First-principles data

TM run on BaAg2SnS2Se2 (C2, no. 5) finished: calculated lowest direct bandgap = 0.637 eV
r2SCAN run on ordered Mg0.8Zn0.2S0.8Se0.2 (R3m, no. 160) finished: lowest Γ-point phonon frequency excluding acoustic modes (imaginary reported as negative) = 42.50 cm⁻¹
PBEsol run on Cd3Pt4In (I4/mmm, no. 139) finished: ΔH_f = -0.37 eV atom⁻¹
vdW-DF2 run on cubic indium nitride, biaxially strained by -1.6% in the (001) plane finished: average volume per atom = 16.9 A^3/atom [measured: unstrained InN (P63mc): volume 15.39 Å³/atom (diffraction)]